TiSn2S5Se (P3m1) | PBE | hole eff. mass (directional harmonic avg.) 0.577 m_e
GeSi2 (P-3m1), under biaxial strain of -1.2% in the (0001) plane | GFN1-xTB (tight binding) | ΔE vs. the undeformed cell 3.644 meV per atom | average of the two in-plane principal stresses (tension taken as positive) -2.181 GPa
IrAl2 (Fm-3m) | PET-OMat-S (machine-learned potential) | formation energy per atom -0.71 eV atom⁻¹
AuCuSn2 (P-3m1), +0.75% uniaxial strain along [1-100] | revPBE+D3(BJ) | ΔE vs. the undeformed cell 0.061 meV per atom | applied uniaxial stress (σ > 0 for tension) 0.232 GPa
ReMoS4, nanosheet | r²SCAN | conduction band minimum below the vacuum level 4.43 eV
Ca4Cu2PbBi (R-3m), on the lattice of Ca4Ag2PbBi | r2SCAN+rVV10 (remark: doubtful) | density of states within about 0.2 eV of the Fermi energy 0.276 states/eV per atom
Pb2TiHfO6 (Pmm2) | PBE (remark: doubtful) | hole eff. mass (directional harmonic avg.) 0.565 m_e
La8Ni5B12 (C2/m) | PBE | largest local magnetic moment (spin contribution) 0.000 μB
W4Ag (I4/mmm) | EAM (force field) | Voigt–Reuss–Hill shear modulus 112.9 GPa | Young's modulus (Voigt–Reuss–Hill average) 295.6 GPa | single-crystal elastic constant C11 442.4 GPa | single-crystal elastic constant C12 205.3 GPa | single-crystal elastic constant C13 206.6 GPa | single-crystal elastic constant C33 276.6 GPa
MnP-type NiSi (Pnma) | r²SCAN | V/N 11.9 Å3/atom; vs expt.: volume 12.10 Å³/atom (diffraction)
Li2Ag3In3 (Cm), under biaxial strain of +1.5% in the (001) plane | PBE+D3(BJ) (remark: doubtful: the k-mesh, or the interpolation on it, may be too coarse) | density of states within about 0.2 eV of the Fermi energy 0.289 states/eV per atom
ordered TiSi0.75Ge0.25 (C2/m) | PBE | density of states within about 0.4 eV of the Fermi energy 0.645 states/eV per atom | ΔE vs. Fmmm order -5.836 meV per atom
ordered Mg0.5Zn0.5O (P4/mmm), under uniaxial strain of -2.4% in the [110] direction, other dimensions fixed | GW (G0W0@PBE) | computed lowest direct band-gap energy E_dir 4.268 eV; vs expt.: Mg0.5Zn0.5O (alloy, P63mc): band gap 4.5 eV (film)
MgZnSi2O6 (C2/c), [100]–[010] shear strain: +0.75% | r²SCAN (remark: doubtful: the cell may not be fully relaxed) | computed band-gap energy 4.69 eV
BiAlO3 (R-3c) | WC (remark: doubtful: it includes the strain energy of another functional's geometry) | formation energy per atom -2.13 eV atom⁻¹
skutterudite CeFe4P12 | PET-OMat-S (machine-learned potential) | formation energy per atom -0.66 eV atom⁻¹